Computed values

Formula, Symmetry, Case, Theory, Remark, Result, measured
MgHf2O5, Cmcm, "-2.4% uniaxial strain along [010], other dimensions held", PBE0@PBE, -, calculated band gap 7.52 eV, -
cubic perovskite KZnF3, Pm-3m, -, RPBE, -, volume 14.9 Å³ per atom, volume 13.29 Å³/atom (diffraction)
Ti3NiSi4, "Pm, no. 6", -, DFT-LDA, -, shortest distance from Ni to its first shell of neighbours 2.252 Å; longest distance from Ni to its first shell of neighbours 2.838 Å, -
2H-WSe2, -, -2.25% biaxial strain in the (0001) plane, PBE+D3(BJ), without LO-TO splitting, highest zone-center phonon 311 cm⁻¹, unstrained WSe2 (P63/mmc): highest zone-centre phonon 310 cm⁻¹ (resonant Raman scattering)